First-principles data

tetragonal Ag3CuCl4 in I-42m, (100) plane strained biaxially by +3.6%, remaining dimensions unchanged by DD-r2SCANH -> computed band gap 3.16 eV
monoclinic AlGa2BSb3As in Pm by HSE06 -> formation energy per atom -0.07 eV/atom
BaAgGe3 in Fmm2 by PET-MAD-S 1.6 (machine-learned potential) -> volume 23.1 A^3/atom
TaSi2 in Cmcm by r2SCAN+SOC -> volume 14.9 A^3/atom [expt.: TaSi2 (P6422): volume = 14.47 Å³/atom (diffraction)]
Ca2Au2AsSb in P3m1 by PET-MAD-S 1.6 (machine-learned potential) -> lowest optical phonon frequency at Γ (imaginary shown as negative) 46.63 cm^-1
orthorhombic Ta3NbPt4 in Fmm2 by PET-OMAD-S (machine-learned potential) -> Hill shear modulus 108.2 GPa, E_Hill 283.1 GPa, largest normal-mode wavenumber at the simulation cell's Brillouin-zone center 230.9 cm^-1, ΔE_mix vs. Pmma NbPt and Pmma TaPt -1.265 meV per atom, VRH Poisson's ratio 0.308, longitudinal sound velocity vl (polycrystalline) 4.599 km s⁻¹
hexagonal LaAuAs in P63/mmc by LDA -> density of states within about 0.2 eV of the Fermi energy 0.866 states/eV per atom
monoclinic La4Rh4AgAu in C2/m by HSE06 -> formation energy per atom -0.78 eV/atom
rhombohedral Zn5S2Se2Te in R3m, (10-10) biaxial strain, ε = -1.5% by r²SCAN -> unit-cell edge length c 48.27 Å, calculated density 5.075 g cm⁻³, ⟨dNN⟩ 2.386 Å, d_min(Zn–first shell) 2.299 Å, longest Zn–X distance (X = first-shell neighbor) 2.609 Å, out-of-plane strain ε⊥ for the (10-10) orientation 1.209 %
rhombohedral HgCd6SeTe6 in R3m by PBEsol -> Hill shear modulus 13.89 GPa, E_Hill 37.55 GPa, single-crystal elastic constant C11 64.67 GPa, single-crystal elastic constant C12 32.86 GPa, single-crystal elastic constant C13 29.17 GPa, single-crystal elastic constant C33 68.65 GPa
Cd3PbS4 in Pm-3m by HSE06 -> density of states within about 0.4 eV of the Fermi energy 0.081 states/eV per atom, Hill shear modulus 33.91 GPa, E_Hill 87.64 GPa, largest normal-mode wavenumber at the simulation cell's Brillouin-zone center 214.9 cm^-1, VRH Poisson's ratio 0.292, longitudinal sound velocity vl (polycrystalline) 4.253 km s⁻¹
hexagonal Cd4Pd2GaAl in P-6m2 by SevenNet-l3i5 (machine-learned potential) -> lowest optical phonon frequency at Γ (imaginary shown as negative) 44.43 cm^-1
tetragonal ZnAlBTe4 in I-4 by HSE06 (remark: doubtful) -> electron effective mass m* 0.20 m0
monoclinic InSbS4 in P2/m, -1.5% axial strain in the [010] direction by rVV10 -> lowest optical phonon frequency at Γ (imaginary shown as negative) 64.24 cm^-1
orthorhombic gallium telluride in Fmm2 by r2SCAN+D3(BJ) -> formation energy per atom -0.41 eV/atom [expt.: GaTe (C2/m): formation enthalpy = -78.8 kJ/mol (298 K, calorimetry)]
hexagonal-diamond Ge in P63/mmc, +2% uniaxial strain along [1-100] by PBEsol -> strain energy per atom 3.302 meV per atom, σ (uniaxial, tension positive) 2.313 GPa
orthorhombic Ba4ZrSnO8 in Cmmm by PBEsol -> electron effective mass m* 0.51 m0
rhombohedral Mg2Ga3AlO8 in R3m, (0001) biaxial strain, ε = -1.5% by r²SCAN (remark: without LO-TO splitting) -> highest phonon wavenumber at q = 0 (without LO–TO splitting) 756 cm^-1
cubic Mg2TiSe4 in Fd-3m, under an applied pressure of 1.5 GPa by PBEsol+U (remark: without LO-TO splitting) -> highest phonon wavenumber at q = 0 (without LO–TO splitting) 328 cm^-1
HIrS2 in P3m1 by HSE06 -> formation energy per atom -0.43 eV/atom
trigonal RbYS2 in P-3m1 by r²SCAN -> lowest optical phonon frequency at Γ (imaginary shown as negative) 61.95 cm^-1, directionally averaged lattice thermal conductivity κL at room temperature 4.260 W/(m·K), κph(300 K) perpendicular to the c axis 5.049 W/(m·K), κph ∥ c at room temperature 2.682 W/(m·K), mean phonon thermal conductivity κph at room temperature, excluding phonon-isotope scattering 4.297 W/(m·K)
cubic Ti3Te in Pm-3m by r²SCAN -> calculated density 6.402 g cm⁻³, ⟨dNN⟩ 2.919 Å, a-axis length 4.128 Å, minimum Ti–neighbor distance d_min 2.919 Å
monoclinic Cs3RbCu2AsP in Pm by PBEsol -> volume 31.5 A^3/atom
MgNb2Ir3 in P4/mmm by PBEsol -> volume 15.4 A^3/atom